formula	symmetry	case	functional	V/N [Å^3/atom]	measured
orthorhombic ordered Hf<sub>0.4</sub>Ti<sub>0.6</sub>N	Immm	+1.6% (001) biaxial strain	CHGNet 0.3.0 (machine-learned potential)	10.6	-
rocksalt ScSb	Fm-3m	-	PBEsol	24.5	volume 25.14 Å³/atom (diffraction)
orthorhombic NbW<sub>3</sub>S<sub>8</sub>	Pmm2	+1.2% (010) biaxial strain	r²SCAN+D3(BJ)	18.6	-
orthorhombic PdVSi<sub>2</sub>	Pmc2<sub>1</sub>	-	PET-OMat-S (machine-learned potential)	14.4	-
trigonal InGaPSb	P3m1	-1.2% (0001) biaxial strain	MACE-MPA-0+D3(BJ) (machine-learned potential)	26.8	-
S	P3121	-	PBE+D3	26.8	S (Fddd): volume 25.78 Å³/atom (diffraction)
La4N2O3	P-6m2	at 3 GPa	PBE	17.9	-
trigonal Mn<sub>3</sub>PtNi<sub>2</sub>Sb<sub>3</sub>	P3m1	-2% (0001) biaxial strain	PBEsol	17.0	-
monoclinic AgAl	Pm	+1.5% (001) biaxial strain	EAM (force field)	16.9	unstrained AgAl (R-3m): volume 17.18 Å³/atom (diffraction)
orthorhombic ordered Hf<sub>0.25</sub>Ti<sub>0.75</sub>Si	Pmmm	at 2.5 GPa	PBEsol	14.6	-
TaTiRu2	P4/mmm	-3% biaxial strain in the (100) plane	MACE-MPA-0 (machine-learned potential)	14.9	-
simple cubic Sb	-	optimized from Pm-3m input geometry	PBE+D3(BJ)	28.7	volume 31.55 Å³/atom (diffraction)
Fe2PtPd	P4/mmm	spins alternating (110) planes	PBE	13.9	-
trigonal Te	-	at 4.5 GPa	PBE+D3(BJ)	29.0	Te (P3121) at ambient pressure: volume 33.99 Å³/atom (diffraction)
orthorhombic LiNb<sub>2</sub>O<sub>5</sub>	Cmmm	uniaxial strain ∥ [010]: +1.5%	PBEsol	12.2	-
InAl5As6	P31m	-	PBEsol+D3	23.7	-